Within r2SCAN+SOC, Cu2SnTe3 (Imm2, No. 44) is found to have a volume of 28.8 Å³/atom. bcc rhodium metal was studied in r2SCAN-L, where its magnetic moment equals 0.60 μB/atom. Within mBEEF, GdSnN (P4/nmm, No. 129) (at 2 GPa) is found to have a density of states within about 0.2 eV of the Fermi level of 0.433 states/eV per atom, a spin polarisation near the Fermi level of 18.80 % and a largest spin moment on one atom of 6.804 μB. Within DFT-PBEsol, lithium sodium sulfate (I-4, No. 82) is found to have a shear modulus (Hill average) of 13.22 GPa, a Young's modulus (Hill average) of 35.47 GPa, an elastic constant C11 of 57.91 GPa, an elastic constant C12 of 26.91 GPa and an elastic constant C13 of 30.64 GPa. Within r2SCAN+rVV10, Pt5S3Se5Te2 (P3m1) (-3% biaxial strain in the (0001) plane) is found to have a density of states within about 0.4 eV of the Fermi level of 0.212 states/eV per atom. Mg5NbO6 (C2/m) was studied in SevenNet-l3i5 (machine-learned potential) (remark: without LO-TO splitting), where its highest zone-center phonon equals 601 cm-1. Within MACE-MPA-0 (machine-learned potential), Mg2ZnO3 (Immm, No. 71) is found to have a formation energy of -2.00 eV/atom. Within DFT (r2SCAN), CdScSbTe (R3m, No. 160) is found to have an electron effective mass of 0.54 m_e. NiNb (P21/m, No. 11) was studied in BEEF-vdW, where its formation energy equals -0.16 eV/atom. Measurements on Nb6.5Ni6.5 (alloy, R-3m) find a formation enthalpy of -293.8 kJ/mol (calorimetry). Cd5SnS5Te (P3m1) (on the lattice of Pb5SnS5Te) was studied in hybrid DFT (HSE06) (remark: without LO-TO splitting), where its highest zone-center phonon equals 292 cm-1. In5AlSb6 (R3, No. 146) was studied in SevenNet-0 (machine-learned potential), where its lowest optical phonon at the zone centre (negative if imaginary) equals 38.08 cm⁻¹. PH2F3 (Cmcm, No. 63) (at 1 GPa) was studied in PBEsol+D3, where its volume equals 9.9 Å³/atom. Within MACE-MPA-0 (machine-learned potential), LiO2Cl (C2/c, No. 15) is found to have a lowest optical phonon at the zone centre (negative if imaginary) of 101.0 cm⁻¹. ZnIn4N4S (R3m, No. 160) (+2% biaxial strain in the (0001) plane, other dimensions held) was studied in DFT-PBEsol, where its lowest optical phonon at the zone centre (negative if imaginary) equals 44.47 cm⁻¹. ordered Cd0.25Zn0.75S (Amm2, No. 38) was studied in DFT (r2SCAN), where its formation energy equals -0.89 eV/atom. NaHgSbS4 (I-4, No. 82) was studied in mBJ, where its theoretical band gap equals 2.62 eV. Within r2SCAN-L, TiCuAl3 (P3m1, No. 156) is found to have a volume of 16.4 Å³/atom. Ru4S3OCl4 (P3m1, No. 156) was studied in r2SCAN+rVV10 (remark: doubtful), where its formation energy equals -0.62 eV/atom. Within PET-OMat-S+D3(BJ) (machine-learned potential), Cu2HgGeS2Se2 (C2, No. 5) is found to have a volume of 21.2 Å³/atom. Within hybrid DFT (HSE06), Ba2Zn2SiGa (P-6m2, No. 187) is found to have a density of states within about 0.2 eV of the Fermi level of 0.476 states/eV per atom. Within DFT-PBEsol, HgGaSbTe (R3m, No. 160) is found to have a shear modulus (Hill average) of 21.07 GPa, a Young's modulus (Hill average) of 54.83 GPa, an elastic constant C11 of 74.22 GPa, an elastic constant C12 of 29.44 GPa, an elastic constant C13 of 29.01 GPa and an elastic constant C33 of 91.78 GPa. scandium monotelluride (P63/mmc, No. 194) (at 1.5 GPa) was studied in hybrid DFT (HSE06), where its density of states within about 0.2 eV of the Fermi level equals 0.417 states/eV per atom. CsSrCO3F (P-6m2) (+0.75% biaxial strain in the (11-20) plane) was studied in PBEsol+D3(BJ), where its energy relative to the unstrained cell equals 0.204 meV/atom and its mean in-plane stress, positive in tension equals 0.739 GPa. CoSn2I6 (C2/m) (on the lattice of CoPb2I6) was studied in M08-SO, where its largest spin moment on one atom equals 2.674 μB.